Formula & Symmetry & System & Functional & Result & experiment \\
\hline
KNO3 & C2/c, monoclinic & - & r²SCAN & net magnetic moment μ 0.00 μ_B/atom & - \\
CsNa2HSe2 & I4mm, tetragonal & - & r²SCAN & calculated density 3.42 g/cm^3; crystal binding energy relative to isolated atoms 2.73 eV per atom & - \\
K2Ge2Si2O7 & P-3m1, trigonal & - & r2SCAN+rVV10 & net magnetic moment μ 0.00 μ_B/atom & - \\
PtTe & R-3m, rhombohedral & - & r2SCAN+rVV10 & V/N 22.9 Å^3/atom & volume = 22.65 Å³/atom (diffraction) \\
KIO3 & Pc, monoclinic & - & r²SCAN & V/N 17.8 Å^3/atom & KIO3 (P1): volume = 17.76 Å³/atom (diffraction) \\
Rb2GeBr2Cl2 & I4/mmm, tetragonal & - & HSE & calculated minimum direct band gap 1.58 eV & - \\
Pd5HgSb & P4/mmm, tetragonal & - & r²SCAN & electrical resistivity due to phonon scattering at 300 K in the direction of highest conductivity, calculated with r²SCAN 8.21 μΩ-cm & - \\
CdBr2F8 & P4/mcc, tetragonal & - & r²SCAN & ion-clamped dielectric constant (r²SCAN) 2.66 & - \\
ordered Cd0.5Zn0.5GeO3 & C2/c, monoclinic & - & HSE & ΔH_f -1.57 eV per atom & - \\
Tl2SnAs2Se6 & P-3, trigonal & - & rev-vdW-DF2 & calculated band gap 0.48 eV & band gap = 1.08 eV (powder, diffuse reflectance) \\
ScAu2Be2 & I4/mmm & - & r²SCAN & V/N 15.4 Å^3/atom & - \\
TlWO2F3 & P21, monoclinic & - & r²SCAN & V/N 16.5 Å^3/atom & - \\
Pd2InSb & P-6m2, hexagonal & - & r²SCAN & net magnetic moment μ 0.00 μ_B/atom & - \\
Li2PdF4 & C2/m, monoclinic & temperature: 300 & Boltzmann equation in PET-MAD, on a structure that the potential relaxed and DFT didn't & mean LTC at 300 K (phonon Boltzmann equation, machine-learned force field) 2.71 W/(m K); lattice thermal conductivity (LTC) along the highest-LTC direction, MLFF-based BTE, 300 K 3.24 W/(m K); phonon thermal conductivity κ_ph in the direction where it is lowest, from the Boltzmann equation with an ML potential at 300 K 2.20 W/(m K); κ_ph anisotropy ratio (max/min, 300 K, MLFF + BTE) 1.47; mean phonon thermal conductivity κ_ph at 300 K for isotopically pure material (Boltzmann transport, machine-learned force field) 2.72 W/(m K); average phonon linewidth-to-frequency ratio at 300 K from the Boltzmann transport equation with a machine-learned interatomic potential 6.1 % & - \\
Tl2HgSiTe4 & I-42m, tetragonal & - & r²SCAN & electronic part of the relative permittivity (ε_el) 12.12 & - \\
ScCr2Ga & Fm-3m, cubic & - & HSE06+D3 & ΔH_f -0.41 eV per atom & - \\
ordered K0.5Na0.5BO2 & C2, monoclinic & - & r²SCAN & total (electronic + ionic) dielectric constant 7.7 & - \\
ZrPtSi & Pnma, orthorhombic & - & GGA-PBEsol & net magnetic moment μ 0.00 μ_B/atom & - \\
GeO2 & I-42d, tetragonal & - & HSE & calculated band gap 5.79 eV & GeO2 (amorphous): optical gap = 5.63 eV \\
Sr2ZnP2 & Pmmn & - & DD-r2SCANH with spin-orbit coupling & offset of the lowest direct gap above the band gap computed with DD-r²SCANH 0.00 eV & - \\
BaSnTeS & P4mm & - & r2SCAN+rVV10 with independent particles and HSE06's gap, at long wavelengths & zero-frequency birefringence at the independent-particle level 1.813; long-wavelength refractive index (IPA) 3.92 & - \\
Cd2SbI & I-42d, tetragonal & carriers: electrons & PBEsol, with the gap widened to HSE06's & ion-clamped dielectric constant (E_g increased to the HSE06 value) 7.2; ε_static (E_g widened to the HSE06 value) 12.0 & - \\
Y2Ti3O9 & Cc, monoclinic & temperature: 300 & PET-MAD, anharmonic (SCPH), on a structure that the potential relaxed and DFT didn't & MLIP-based SCPH lowest static phonon frequency of the superlattice at 300 K 38 cm⁻¹; lowest static phonon frequency among unit-cell-doubling modes at 300 K from SCPH using a machine-learning interatomic potential 38 cm⁻¹; lowest static optical phonon frequency at Γ, if that mode is polar (SCPH, ML potential, 300 K) 51 cm⁻¹; anharmonicity measure σ including zero-point motion at 300 K from SCPH with a machine-learned potential 0.24; vibrational free energy at 300 K from SCPH with a machine-learned potential 43.8 meV per atom; dynamical stabilization temperature (SCPH, machine-learned potential) 0.0 K & - \\
WO3 & Cc, monoclinic & - & r²SCAN & ΔH_f -2.29 eV per atom & WO3 (P21/c): formation enthalpy = -842.9 kJ/mol \\
TiWTc2 & Fm-3m, cubic & - & GGA-PBEsol & intrinsic resistivity at 300 K 7.3 μΩ-cm & - \\
RbHgF3 & P63/mmc, hexagonal & - & r²SCAN & calculated density 5.43 g/cm^3; ΔE vs. competing phases 29 meV per atom; crystal binding energy relative to isolated atoms 2.91 eV per atom & - \\
InTeCl & Pnma, orthorhombic & - & HSE06+D3 & calculated band gap 2.64 eV & - \\
Rb2LiTeBr & P4/nmm, tetragonal & - & r²SCAN & net magnetic moment μ 0.00 μ_B/atom & - \\
YSbBr6 & R-3 & - & r2SCAN+rVV10 & ΔH_f -1.35 eV per atom & - \\
CdI2-type RhTe2 & - & - & r²SCAN & r2SCAN resistivity of a square wire of width 8 nm at 300 K 46.1 μΩ-cm & - \\
TlScO2 & Pmmn, orthorhombic & - & optB86b-vdW & V/N 16.4 Å^3/atom & - \\
AgC2O2 & C2/m, monoclinic & - & HSE06, on the structure from r2SCAN, of the electrons alone, at long wavelengths & optical birefringence from the HSE06 hybrid functional 0.434; HSE06 refractive index 1.908 & - \\